hexagonal Ba1 In6 Pt2 Zn3 [P6/mmm, No. 191] was studied in PBEsol, where its resistivity at 300 K equals 23.2 μΩ cm.
orthorhombic indium monosulfide [Pnma, No. 62] was studied in r2SCAN+rVV10, where its calculated least direct gap equals 1.98 eV. Experiment gives InS (orthorhombic, Pnnm) a smallest direct gap of 2.58 eV (single crystal, 10 K, optical absorption).